DFT results

GFN1-xTB (tight binding) predicts that h-BN (P63/mmc) has an elastic constant C33 of 10.64 GPa, an elastic constant C44 of 0.71 GPa and a Poisson's ratio (Hill average) of 0.240. In the lab, BN (P63/mmc) shows a C33 of 18.7 GPa (hexagonal, pyrolytic), a C44 of 7.7 GPa (hexagonal layered, inelastic x-ray scattering) and a Poisson's ratio of 0.2 (hexagonal (h-BN)). DFT (PBEsol) gives ZrNbO₄ (P4/mmm) (uniaxial strain ε = +0.8% along [001]) a density of states within about 0.2 eV of the Fermi level of 0.746 states/eV per atom. PET-MAD-S 1.6 (machine-learned potential) predicts that B2 MgTl (Pm3̄m) (+0.75% (001) biaxial strain) (remark: without LO-TO splitting) has a highest zone-center phonon frequency of 147 cm-1. PBE+D3(BJ) predicts that molybdenum mononitride (I4/mmm) has a volume of 11.5 Å³/atom. When MoN (P63mc) is measured, the volume is 10.01 Å³/atom (diffraction). hybrid DFT (HSE06) predicts that a sheet of AlGa2Sb3Se9 (remark: doubtful) has an ionization energy of 5.87 eV. DFT (PBEsol) gives manganese silicon nitride (Pna2₁) (+1% equibiaxial strain in (010), other strain components zero) a hole mass (harmonic mean over directions) of 1.246 m_e, a largest spin moment on one atom of 3.947 μB, an energy relative to the unstrained cell of 2.750 meV/atom and a mean in-plane stress, positive in tension of 4.318 GPa. Stillinger-Weber (force field) predicts that Cd3Hg3SeTe5 (Cm) has a volume of 32.9 Å³/atom. DFT (PBE) predicts that MnZnO₂ (P3m1) has a net magnetic moment of 1.24 μB/atom. DFT (PBEsol) gives YScGaN₃ (Imm2) (+3% equibiaxial strain in (001), other strain components zero) a hole mass (harmonic mean over directions) of 0.432 m_e, an energy relative to the unstrained cell of 28.08 meV/atom and a mean in-plane stress, positive in tension of 12.11 GPa. GW (G0W0 from PBE) gives InBN₂ (P3m1) a computed smallest direct gap of 1.568 eV. DFT-LDA gives WMo3N4 (P-6m2) (+3% uniaxial strain along [1-100]) a volume of 9.9 Å³/atom. DFT (PBE) gives SrMgS₂ (R3̄m) (uniaxial strain ε = +1% along [112̄0]) a lowest optical phonon at the zone centre (negative if imaginary) of 125.0 cm⁻¹. DFT (PBE) predicts that orthorhombic Ag₈SnSe₆ (-1.5% (001) biaxial strain) has an energy relative to the unstrained cell of 1.285 meV/atom and a mean in-plane stress, positive in tension of -0.543 GPa. DFT (PBEsol) gives L12 TaIr3 (Pm-3m) an elastic constant C44 of 276.8 GPa, a Poisson's ratio (Hill average) of 0.240, a longitudinal speed of sound in a polycrystal of 5.548 km/s, a transverse speed of sound in a polycrystal of 3.246 km/s and an elastic Debye temperature of 437.8 K. PET-OMAD-S (machine-learned potential) predicts that gallium mononitride (P6₃/mmc) (under an applied pressure of 10 GPa) has a lowest optical phonon at the zone centre (negative if imaginary) of -308.1 cm⁻¹. LAK gives Cs₃BrI₂ (P4/mmm) (+0.5% (001) biaxial strain) a mean electron effective mass of 0.50 m_e.